Compound  Symmetry  measured  Functional  Result
RuNb3Se6  P6322, hexagonal  -  DFT (LDA)  ΔEf -0.85 eV atom⁻¹
Ba2HOCl  Cmme, orthorhombic  -  DFT-HSE06  calculated Eg (direct) 4.92 eV
NaSiH3  R3m, rhombohedral  -  DFT-r2SCAN  theoretical density 1.01 g cm⁻³; energy above the convex hull of competing phases 66 meV per atom; E_coh 2.60 eV atom⁻¹
K2PdC2  Fddd, orthorhombic  -  r2SCAN+rVV10  ΔEf 0.01 eV atom⁻¹
ScTi2Nb  Fm-3m, cubic  -  DFT-PBE  calculated band gap 0.00 eV
Ni2CrCl6  Pnnm, orthorhombic  -  r2SCAN+U+rVV10  atomic volume 19.9 Å^3/atom
La2H3Se  P-3m1, trigonal  -  DFT-r2SCAN  calculated band gap 0.00 eV
K2Mn4GeSe3  Amm2  -  r2SCAN+rVV10  maximum local magnetic moment 3.97 μ_B; net magnetization 0.00 T; FM stabilisation energy against the most favourable competing order -427 meV per magnetic atom
ZrCoGe  P4/nmm, tetragonal  -  DFT-r2SCAN  atomic volume 15.9 Å^3/atom
Lu5Mn2O12  C2/m, monoclinic  -  DFT-PBE  maximum local magnetic moment 2.12 μ_B; net magnetization 0.00 T; absolute spin polarisation at the Fermi level 0.0 %; FM stabilisation energy against the most favourable competing order -3 meV per magnetic atom
VNiAs2  Pnma  -  DFT-r2SCAN  net magnetization 0.00 μ_B/atom
GdYMg2Au4  P4/mmm, tetragonal  -  DFT-r2SCAN  maximum local magnetic moment 7.10 μ_B; net magnetization 0.52 T; absolute spin polarisation at the Fermi level 0.0 %; FM stabilisation energy against the most favourable competing order 8 meV per magnetic atom
ZrCoP  Pnma, orthorhombic  -  DFT-r2SCAN  shear modulus 123.6 GPa; E-modulus 309 GPa
V3Mn3B2C  P-62m, hexagonal  -  DFT-PBE  theoretical density 6.89 g cm⁻³; E_coh 5.89 eV atom⁻¹; total DOS at the Fermi energy 0.28 per eV per atom
BeCN2  I-4m2, tetragonal  -  DFT-HSE06  calculated Eg (direct) 5.53 eV
LuCuS2  P3m1, trigonal  -  DFT-HSE06  calculated Eg (direct) 3.13 eV
delafossite CuAlO2  R-3m, rhombohedral  -  DFT-r2SCAN  ΔEf -2.29 eV atom⁻¹
CoMnVN3  Cm, monoclinic  -  DFT-r2SCAN  maximum local magnetic moment 3.52 μ_B; net magnetization 0.00 T
SrAgAs  P-6m2, hexagonal  -  HSEsol  net magnetization 0.00 μ_B/atom
LiReO4  R-3m  LiReO4 (P-1): volume = 14.47 Å³/atom (diffraction)  DFT-PBE  atomic volume 22.6 Å^3/atom
LiCuRuF6  C2, monoclinic  -  r2SCAN+rVV10  ΔEf -2.16 eV atom⁻¹
BaSrLaI7  C2/m, monoclinic  -  r2SCAN+rVV10  energy above the convex hull of competing phases 86 meV per atom
SrPt2As2  P21/c, monoclinic  -  DFT-r2SCAN  atomic volume 20.0 Å^3/atom
MgHfO3  Pnma, orthorhombic  -  DFT-PBE  ΔEf -3.06 eV atom⁻¹